How well do first-principles methods describe Hg3Te2I2 (C2/c)?

Density
- calculated, r2SCAN+rVV10: 7.47 g/cm³
- experiment: 7.508 g/cm³ (monoclinic, calculated from X-ray cell)

Volume
- calculated, r2SCAN+rVV10: 35.3 Å³/atom
- experiment: 34.77 Å³/atom (diffraction)

Band gap
- calculated, r2SCAN+rVV10: 1.77 eV
- calculated, HSE06: 2.24 eV
- experiment: 1.93 eV
- experiment: 2.1 eV (monoclinic)